Computed values

[SevenNet-0 (machine-learned potential)] tetragonal IrO6SnSr2 [P4/mmm] (remark: without LO-TO splitting): highest zone-center phonon frequency = 710 cm⁻¹
[PBE] orthorhombic O4TiZr [Cmmm] (remark: without LO-TO splitting): highest zone-center phonon frequency = 761 cm⁻¹ [lab value: O4TiZr (zirconium titanate, Zr/Ti disordered, Pbcn): highest zone-centre phonon 790 cm⁻¹ (powder, Raman spectroscopy)]
[r²SCAN] trigonal AlN2Sc [P3m1] (remark: without LO-TO splitting): highest zone-center phonon frequency = 686 cm⁻¹
[PET-OMAD-S (machine-learned potential)] tetragonal Co2HfSi2 [I4/mmm], uniaxial [001] strain of +0.8% (remark: without LO-TO splitting): highest zone-center phonon frequency = 516 cm⁻¹